Q: What does WC give for orthorhombic ordered Mg0.25Cd0.25Zn0.5O (No. 38) (remark: doubtful: it includes the strain energy of another functional's geometry)?
A: The formation energy is -1.74 eV/atom.

Task: estimate the PBE result for tetragonal CoFe (at 7.5 GPa).
Answer: volume per atom 11.1 Å³ per atom
Experiment gives CoFe (Pm-3m) at ambient pressure a volume of 11.66 Å³/atom (diffraction).

Task: estimate the PBE result for orthorhombic Zn3Ge3Sb4F4 (No. 44).
Answer: density of states N(E) averaged over approximately E_F ± 0.4 eV 0.348 states/eV per atom

Task: estimate the EAM (force field) result for orthorhombic Co2PtPd (No. 65) (-2% uniaxial strain along [001]).
Answer: volume per atom 12.9 Å³ per atom

Q: What does PBEsol give for orthorhombic ordered Sr1.5Ca1.5AuHg (No. 38) (+2% biaxial strain in the (001) plane)?
A: The strain-induced change in total energy is 4.410 meV atom⁻¹ and the average in-plane normal stress (+ tensile, − compressive) is 1.116 GPa.

Q: What does r2SCAN give for CdZnSSe (P3m1) (-0.75% biaxial strain in the (0001) plane)?
A: The direction-averaged hole mass m_h (harmonic mean) is 0.394 m_0, the strain-induced change in total energy is 1.037 meV atom⁻¹ and the average in-plane normal stress (+ tensile, − compressive) is -0.814 GPa.

Q: What does LDA give for monoclinic Ti2AgCu3Al2 (No. 6) (remark: doubtful: it includes the strain energy of another functional's geometry)?
A: The formation energy is -0.13 eV/atom.

Q: What does PBEsol give for orthorhombic ordered TiGe0.5Si1.5 (No. 39) (on the lattice of W2GeSi3)?
A: The calculated band-gap energy is 0.00 eV.

Task: estimate the PBEsol result for rhombohedral InLiH2F2 (No. 160).
Answer: electron effective mass 0.50 m_0

Task: estimate the MS2 result for NiAs-type MoN (P63/mmc).
Answer: density of states N(E) averaged over approximately E_F ± 0.2 eV 0.878 states/eV per atom and mean magnitude of the group velocity on the Fermi surface 3.449 10⁵ m/s

Task: estimate the GW (G0W0 from PBEsol) result for cubic TiPtSi (No. 216) (-2.4% biaxial strain in the (001) plane, other dimensions held).
Answer: calculated minimum direct band gap 2.375 eV

Task: estimate the PBEsol result for B2 YAu.
Answer: bulk elastic modulus 96 GPa

Task: estimate the LDA result for Mn3FeNi4 (Cmmm).
Answer: net magnetic moment μ 2.03 μB per atom

Task: estimate the PBE result for rhombohedral CrFe4Co10Ga5 (No. 166).
Answer: largest on-site spin moment 2.790 μ_B

Q: What does PBE give for ZrTiSi2 (Pmc21) (+1% uniaxial strain along [001], other dimensions held)?
A: The density of states N(E) averaged over approximately E_F ± 0.2 eV is 0.298 states/eV per atom.

Q: What does GFN1-xTB (tight binding) give for trigonal ordered In0.5Ga0.5As0.75P0.25 (No. 156) (+1% biaxial strain in the (10-10) plane)?
A: The volume per atom is 25.1 Å³ per atom.